We ran SevenNet-l3i5+D3(BJ) (machine-learned potential) on Y2GeSiO7 in Cm and found that its lowest optical phonon frequency at Γ (imaginary shown as negative) is 88.98 cm^-1. When In2PBi in R3m (uniaxial strain ∥ [11-20]: -0.8%) is calculated with DFT-PBEsol, the density of states N(E) averaged over approximately E_F ± 0.2 eV is 0.167 states/eV per atom, the average band velocity magnitude at E_F is 3.915 10⁵ m/s, the elastic strain energy is 0.250 meV/atom and the axial stress under uniaxial loading (tensile positive) is -0.311 GPa. We ran PET-OMAD-S (machine-learned potential) on SnSi5 in Imm2 (-3% biaxial strain in the (001) plane, other dimensions held) and found that its lowest optical phonon frequency at Γ (imaginary shown as negative) is 70.69 cm^-1. When LaTiO2S in P4/mmm (at 6 GPa) is calculated with PET-OMat-S (machine-learned potential), the volume is 15 A^3/atom. We ran DFT-r2SCAN on ordered AlSb0.25As0.75 in P-43m (ε_biax = +0.75% in the (001) plane) and found that its lowest optical phonon frequency at Γ (imaginary shown as negative) is 91.50 cm^-1. When MgGa2P2 in P6_3/mmc is calculated with PET-OMAD-S (machine-learned potential) (remark: without LO-TO splitting), the maximum zone-center phonon frequency (no LO-TO splitting) is 307 cm^-1. When Zr2CSn MAX phase (+1.6% strain along the [11-20] axis, no transverse cell relaxation) is calculated with DFT-PBE, the theoretical VBM–CBM gap is 0.0 eV. When CdSe in Fm-3m (uniaxial strain ∥ [111]: +1.2%) is calculated with DFT-PBE (remark: doubtful), the density of states N(E) averaged over approximately E_F ± 0.2 eV is 0.182 states/eV per atom. When Li2NbPO6 in R3 is calculated with DFT-PBE, the CBM effective mass is 1.73 mₑ. When ThTi2O6 in C2/c (uniaxial strain ∥ [010]: +1%) is calculated with BLYP, the theoretical VBM–CBM gap is 3.2 eV. Experimentally, CdTe (F-43m) has a shear modulus of 14.2 GPa and a Young's modulus of 36.5 GPa (polycrystal, 298 K, hot-pressed Irtran). We ran DFT-PBEsol on wurtzite CdTe and found that its modulus of rigidity (Hill average) is 13.81 GPa, its Hill Young's modulus E_H is 37.32 GPa, its elastic stiffness coefficient c11 is 61.11 GPa, its elastic stiffness coefficient c12 is 35.07 GPa and its elastic stiffness coefficient c13 is 28.35 GPa. Experiment gives unstrained Nb2O5 (C2/m) a volume of 14.64 Å³/atom (diffraction). When R-Nb2O5 in C2/m (+1% uniaxial strain along [010]) is calculated with DFT-PBEsol, the volume is 14 A^3/atom. When Sr2InTaO6 (P21/c) is measured, the band gap is 3.84 eV (powder, diffuse reflectance). When Sr2InTaO6 in Fm-3m is calculated with DFT-PBE, the theoretical VBM–CBM gap is 4.3 eV. When HfSi4C5 in I-4 is calculated with GFN1-xTB (tight binding), the CBM effective mass is 2.88 mₑ. We ran GLLB-SC on Ga6P5As in P-4m2 (+1% strain along the [100] axis, no transverse cell relaxation) and found that its directionally averaged hole effective mass (harmonic mean) is 0.223 mₑ. When AuNi2 in I4/mmm (opposite spins on successive (100) layers) is calculated with DFT-PBEsol, the mass density is 13.86 g/cm³ and the average nearest-neighbor distance is 2.470 Å. We ran PBEsol+D3 on MgCd3S2Se2 in P3m1 and found that its bulk elastic modulus is 64 GPa. We ran rev-vdW-DF2 on WMoS3Se in P3m1 (ε_biax = +0.8% in the (0001) plane) and found that its volume is 19 A^3/atom. We ran RPBE on O3-NaRuO2 (-4.5% strain along the [0001] axis, no transverse cell relaxation) and found that its net magnetization is 0.2 μ_B/atom. When Mg3SnO4 in Cm (same cell size and shape as Mg3ZnO4) is calculated with DFT-r2SCAN, the theoretical E_g^dir is 1.690 eV. We ran LAK on SnMoS4 in P-6m2 and found that its theoretical E_g^dir is 1.275 eV. When CuSn3O4 in P4mm (ε_biax = +0.5% in the (001) plane) is calculated with rev-vdW-DF2, the volume is 17 A^3/atom. When Zn2AsBr in P2 (ε_biax = -0.8% in the (001) plane) is calculated with HSE06@PBE, the theoretical E_g^dir is 1.221 eV. When ordered Cd0.5Zn0.5O in Cm ((001) in-plane biaxial strain of -4.5%, no out-of-plane cell relaxation) is calculated with DFT-r2SCAN, the theoretical E_g^dir is 0.440 eV.